We ran PET-MAD-S 1.6 (machine-learned potential) on ordered Zr0.25Hf0.75Si in Pm and found that its bulk modulus is 137 GPa. When Ti2NbN3 in C2/m (C2/m ordering, 50% unlike pairs) is calculated with r2SCAN meta-GGA, the density of states within about 0.4 eV of the Fermi energy is 0.431 states/eV per atom. We ran r2SCAN+D3(BJ) on HfCl3 in P63/mcm and found that its unit cell dimension a is 6.320 Å, its c is 5.910 Å, its density is 4.628 g/cc, its average nearest-neighbour interatomic distance is 2.510 Å, its smallest first-neighbour distance of chlorine is 2.510 Å and its largest Cl–ligand distance in the first coordination shell is 2.510 Å. When CsY2CAs in P4mm (-1% isotropic strain within the (001) plane) is calculated with revTPSS, the theoretical band gap Eg is 0.44 eV. We ran PET-MAD-S 1.6 (machine-learned potential) on Bi2NbS3 in P-3m1 (1 GPa) (remark: doubtful: it relaxed to a cell whose proportions differ from the given one's by over 8%) and found that its cell volume per atom is 21.6 Å^3/atom. We ran DFT-LDA on tetragonal Nb5Ge3 (-4.5% isotropic strain within the (110) plane) and found that its density of states within about 0.4 eV of the Fermi energy is 0.454 states/eV per atom. We ran PET-OMat-S (machine-learned potential) on ZnNb2Se6 in P42/mnm (remark: without LO-TO splitting) and found that its maximum zone-center phonon frequency (no LO-TO splitting) is 255 cm^-1. We ran vdW-DF-C09 on Sr3AsSb in Pm-3m and found that its cell volume per atom is 38.1 Å^3/atom. We ran DFT (PBEsol) on ordered CoGe0.5Si2.5Pd in P4mm and found that its density of states within about 0.2 eV of the Fermi energy is 0.527 states/eV per atom. We ran r2SCAN meta-GGA on ordered Zr0.5Ti0.5Si in Pmmm (8 GPa) and found that its largest Ti–ligand distance in the first coordination shell is 2.864 Å and its relative volume variation is -5.755 %. We ran DFT (PBE) on Mg2CdZn3O6 in P3m1 and found that its ΔHf is -1.70 eV/atom. We ran MACE-MPA-0 (machine-learned potential) on LaNi2P2 in I4/mmm and found that its cell volume per atom is 15.3 Å^3/atom. When LaNi2P2 (I4/mmm) is measured, the volume is 15.47 Å³/atom (diffraction). We ran WC on hcp Ti and found that its density of states within about 0.2 eV of the Fermi energy is 1.130 states/eV per atom and its average band velocity magnitude at EF is 2.691 10⁵ m/s. We ran DFT (PBE) on Li3VO4 in Pmn21 (+1.5% biaxial strain parallel to (001), zero out-of-plane strain) and found that its theoretical direct band gap is 3.940 eV. Experimentally, unstrained Li3VO4 (Pmn21) has an optical gap of 3.87 eV (single crystal, UV-visible transmission edge). We ran CHGNet 0.3.0 (machine-learned potential) on ScAl2 in Fd-3m (on the lattice of DyAl2) and found that its bulk modulus is 46 GPa. We ran DFT (PBEsol) on ordered In0.25Al0.75As in P-43m and found that its harmonic mean of the directional hole effective masses is 0.183 m_0. When a 2D form of CdBr2 is calculated with r2SCAN meta-GGA (remark: doubtful), the harmonic mean of the directional hole effective masses is 1.523 m_0. We ran DFT (PBE) on 2H-GaAs and found that its density is 5.008 g/cc, its average nearest-neighbour interatomic distance is 2.494 Å, its unit cell dimension a is 4.066 Å, its c is 6.698 Å and its mean bond length between the Ga site and its 4 nearest neighbours is 2.497 Å. In experiments on it, a = 3.989, c = 6.564 Å (powder). In experiments on GaAs (zincblende, F-43m), the density is 5.316 g/cm³ (300 K). We ran DFT (PBE) on 4H-SiC in P63mc (+2.4% biaxial strain in the (0001) plane) and found that its cell volume per atom is 10.9 Å^3/atom. Experimentally, unstrained SiC (R3m) has a volume of 10.33 Å³/atom (diffraction). We ran DFT (PBE) on TiTa5Al2C4 in P3m1 ([11-20] axis strained uniaxially by -2.4%) and found that its density of states within about 0.4 eV of the Fermi energy is 0.276 states/eV per atom. When MgFBr in P63/mmc ([1-100] axis strained uniaxially by +1.2%) is calculated with r2SCAN meta-GGA, the cell volume per atom is 23.0 Å^3/atom. When rhombohedral GeSe is calculated with PET-OMAD-S (machine-learned potential), the frequency of the lowest Γ-point optical mode (negative values denote imaginary frequencies) is 95.26 cm^-1. When VSi2 in I4/mmm is calculated with TPSS, the density of states within about 0.2 eV of the Fermi energy is 0.397 states/eV per atom, the average band velocity magnitude at EF is 5.089 10⁵ m/s and the relative total energy (P6422 phase taken as zero) is 68.00 meV/atom. We ran PW91 on HfSiC2 in R3m (remark: doubtful) and found that its electron band mass is 0.62 m_0.